{"compound": "orthorhombic BaZn2As2", "experimental value": "volume = 23.19 Å³/atom (diffraction)", "method": "r²SCAN+rVV10", "volume per atom [Å3/atom]": 23}